Computed values

We ran r2SCAN+rVV10 on InGa3Se3S (space group P3m1) (+1% biaxial strain in the (0001) plane) and found that its hole effective mass (harmonic mean over directions) is 0.314 mₑ, its strain energy is 1.775 meV atom⁻¹ and its direction-averaged in-plane stress σ_ip (positive for tension) is 1.123 GPa.

When monoclinic CaMnSSe (space group Cm) (uniaxial strain ∥ [100]: +0.8%) is calculated with DFT-PBEsol, the maximum first-shell bond length around selenium is 2.904 Å and the mean ε_trans is -0.243 %.

When orthorhombic HfW3C2N2 (space group Pmm2) is calculated with PET-OMat-S (machine-learned potential) (remark: without LO-TO splitting), the maximum zone-center phonon frequency (no LO-TO splitting) is 706 cm^-1.

When Na3AsS3 (space group R3c) is calculated with SevenNet-0 (machine-learned potential), the C44 is 10.23 GPa, the Voigt-Reuss-Hill Poisson ratio ν_VRH is 0.302, the aggregate compressional wave velocity V_P is 3.608 km/s, the isotropic aggregate V_S is 1.922 km/s and the Debye temperature Θ_D from the average sound velocity is 223.9 K.

When monoclinic ordered Sc0.6In0.2Al0.2N (space group Cm) ((100) in-plane biaxial strain of +3.6%) is calculated with DFT-r2SCAN, the electron band mass is 0.53 mₑ.

We ran PBE+D3(BJ) on Mo2SSe3 (space group P-6m2) (-1.5% biaxial strain in the (0001) plane) and found that its out-of-plane strain normal to (0001) is 0.601 %.

When rhombohedral Ti4NbN5 (space group R-3m) is calculated with PET-MAD-S 1.6 (machine-learned potential), the C44 is 185.9 GPa.

When trigonal ordered MoS0.75Se0.75Te0.5 (space group P3m1) is calculated with PET-OMat-S+D3(BJ) (machine-learned potential), the cell volume per atom is 19.8 Å^3/atom.

We ran DFT-PBEsol on Sr2TiRuO6 (space group P4/mmm) (+2.4% biaxial strain in the (001) plane, other dimensions held) (remark: doubtful) and found that its DOS spin polarization near E_F is 16.42 % and its largest local spin magnetic moment μ_spin is 0.408 μB.

We ran DFT-PBE on tetragonal CoCuAl3 (space group I4mm) ((001) in-plane biaxial strain of +2%) and found that its calculated E_g is 0.00 eV.

We ran DFT (LDA) on monoclinic ordered Ga0.5In0.5YN2 (space group P2/m) and found that its VRH shear modulus G is 71.65 GPa, its aggregate Young's modulus Y (VRH) is 190.2 GPa, its Voigt-Reuss-Hill Poisson ratio ν_VRH is 0.327, its aggregate compressional wave velocity V_P is 6.330 km/s and its isotropic aggregate V_S is 3.207 km/s.

When rhombohedral Ba2BiTaO6 (space group R-3) ((0001) in-plane biaxial strain of -0.8%) is calculated with B3LYP+D3(BJ)-ATM, the calculated E_g is 4.03 eV. In the lab, Ba2BiTaO6 (R-3) shows a band gap of 3.2 eV (film, 40 nm, optical absorption).

When trigonal PbZnI4 (space group P3m1) (in the unit cell of PbCdI4) is calculated with PBE0@PBE, the calculated direct band gap is 3.175 eV.

When rhombohedral LaYAl2O6 (space group R32) ((0001) in-plane biaxial strain of -1%) is calculated with DFT (LDA) (remark: doubtful), the hole effective mass (harmonic mean over directions) is 1.659 mₑ.

When rhombohedral Mg2HfSiO6 (space group R3) is calculated with r2SCAN+D3(BJ), the electron band mass is 0.77 mₑ.

When stage-1 rubidium graphite is calculated with DFT-r2SCAN, the cell volume per atom is 13.3 Å^3/atom.

When tetragonal Ti2CrMoAl12 (space group P4/mmm) is calculated with revPBE, the calculated E_g is 0.00 eV.

We ran DFT-PBE on CoF2 (space group P42/mnm) (-1.5% biaxial strain in the (001) plane) and found that its largest local spin magnetic moment μ_spin is 2.629 μB. When unstrained CoF2 (rutile, P42/mnm) is measured, the ordered moment is 2.57 μB (powder, for Co, neutron diffraction).

We ran DFT-PBE on SrFe2P4O14 (space group P-1) (spins alternating (001) planes) (remark: doubtful: it includes the strain energy of another functional's geometry) and found that its E − E_FM (reference started ferromagnetic) is -27.83 meV per Fe atom.

We ran PET-OMat-S (machine-learned potential) on orthorhombic ordered Zr0.5Ti0.5Ge (space group Pmmn) and found that its formation energy is -0.55 eV per atom.

We ran GW (G0W0 from PBE) on rock-salt cesium chloride (space group Fm-3m) (uniaxial strain ∥ [111]: +1%) and found that its calculated E_g is 7.57 eV. In the lab, unstrained CsCl (CsCl type, Pm-3m) shows a band gap of 8.3 eV (mostly low-temperature values).

When monoclinic Na2H2OS (space group Pm) is calculated with DFT-PBEsol, the electron band mass is 0.39 mₑ.

When rhombohedral ZrPd4AuZn2 (space group R-3m) (2.5 GPa) is calculated with DFT (LDA), the density of states N(E) averaged over approximately E_F ± 0.2 eV is 0.552 states/eV per atom.

When half-Heusler LuNiSb (space group F-43m) is calculated with DFT-PBEsol, the bulk modulus B is 109 GPa.

When wurtzite copper(I) iodide (space group P63mc) (uniaxially strained by +1.6% along [0001], zero transverse strain) is calculated with DFT-PBE (remark: doubtful), the static relative permittivity is 7.9. Experiment gives unstrained CuI (phase not stated) a static permittivity of 6.5 (4 K).

When hexagonal Sc2Mg (space group P63/mmc) (in the unit cell of Sc2Al) is calculated with DFT-PBEsol, the density of states N(E) averaged over approximately E_F ± 0.2 eV is 1.390 states/eV per atom.

We ran DFT-PBE on cubic perovskite barium ruthenate (space group Pm-3m) and found that its ρ is 7.189 g/cm^3, its ⟨d_NN⟩ is 2.190 Å, its a-axis length is 4.044 Å and its average of the 12 shortest interatomic distances from the Ba site is 2.860 Å. When it is measured, a = 4.006 Å (powder X-ray diffraction).

When tetragonal TiMoN (space group I-4m2) is calculated with DFT-r2SCAN (remark: doubtful: it includes the strain energy of another functional's geometry), the energy relative to the Imma ordering is 7.683 meV atom⁻¹.

We ran DFT (LDA) on trigonal Ga2AlN3 (space group P3m1) (+4.5% shear, axes [1-100] and [0001]) and found that its hole effective mass (harmonic mean over directions) is 0.464 mₑ.

When cubic perovskite GeTiO3 is calculated with DFT (LDA), the formation energy is -2.36 eV per atom.

We ran DFT-PBEsol on cubic NbCo3 (space group Pm-3m) (in the unit cell of NbZn3) and found that its density of states N(E) averaged over approximately E_F ± 0.2 eV is 1.035 states/eV per atom, its ⟨v_F⟩ is 2.059 10⁵ m/s, its DOS spin polarization near E_F is -89.13 %, its VRH shear modulus G is 52.14 GPa, its aggregate Young's modulus Y (VRH) is 125.7 GPa and its C11 is 112.2 GPa.

When rhombohedral lithium nickel oxide ((0001) in-plane biaxial strain of +3.6%) is calculated with DFT-PBE, the cell volume per atom is 9.1 Å^3/atom.